DFT results

We ran PET-OMAD-S (machine-learned potential) on ruthenium aluminide (space group P213) (remark: without LO-TO splitting) and found that its highest zone-center phonon is 397 cm⁻¹. In the lab, unstrained TiO2 (anatase, I41/amd) shows a highest zone-centre phonon of 639 cm⁻¹ (powder, Raman). When anatase titanium dioxide (space group I41/amd) (biaxial ε∥ = +3%, (110) plane) is calculated with GGA-PBEsol (remark: without LO-TO splitting), the highest zone-center phonon is 624 cm⁻¹. Experiment gives PbTe (Fm-3m) at ambient pressure a highest zone-centre phonon of 31.7 cm⁻¹ (a transverse optical mode, at 300 K). When B1 lead telluride (2 GPa) is calculated with PET-OMAD-S (machine-learned potential) (remark: without LO-TO splitting), the highest zone-center phonon is 58 cm⁻¹. Measurements on unstrained NbC (Fm-3m) find a zone-centre TO phonon of 17 THz (zone-centre optical mode, TO and LO not distinguished). We ran MEAM (force field) on rocksalt niobium monocarbide (space group Fm-3m) ((111)-plane biaxial strain: +1.6%, cell clamped out of plane) (remark: without LO-TO splitting) and found that its highest zone-center phonon is 531 cm⁻¹.